Benchmark for SrAgAs (P63/mmc)

Lattice constant a: calculated: DFT (PBE) 4.569 Å; DFT (LDA) 4.443 Å; DFT (PBEsol) 4.49 Å; DFT (r2SCAN) 4.537 Å | lab: 4.529 Å (diffraction); 4.528 Å (powder XRD)
Lattice constant c: calculated: DFT (PBE) 8.474 Å; DFT (LDA) 8.168 Å; DFT (r2SCAN) 8.387 Å; DFT (PBEsol) 8.293 Å | lab: 8.294 Å (powder XRD); 8.291 Å (diffraction)
Debye temperature: calculated: PBE+D3(BJ) 273.4 K; PET-OMAD-S (machine-learned potential) 262.2 K; DFT (LDA) 282.1 K; DFT (r2SCAN) 273 K; DFT (PBEsol) 271.4 K; MACE-MPA-0 (machine-learned potential) 253.3 K; hybrid DFT (HSE06) 269.6 K; PET-MAD-S 1.6 (machine-learned potential) 267.4 K | lab: 220 K (single crystal, calorimetric, low-temperature Cp/T fit with T^3 and T^5 terms)
Volume: calculated: hybrid DFT (HSE06) 25.04 Å³/atom; DFT (PBEsol) 24.07 Å³/atom; DFT (PBE) 25.53 Å³/atom; r2SCANh 24.82 Å³/atom; CHGNet 0.3.0 (machine-learned potential) 25.29 Å³/atom; PET-MAD-S 1.6 (machine-learned potential) 24.85 Å³/atom; DFT (LDA) 23.28 Å³/atom; DFT (r2SCAN) 24.91 Å³/atom; PET-OMAD-S (machine-learned potential) 24.11 Å³/atom; PET-OMat-S+D3(BJ) (machine-learned potential) 24.18 Å³/atom; HSEsol 24.11 Å³/atom; TM 24.18 Å³/atom; PET-OMat-S (machine-learned potential) 25.57 Å³/atom; PBE0 24.96 Å³/atom | lab: 24.55 Å³/atom (diffraction)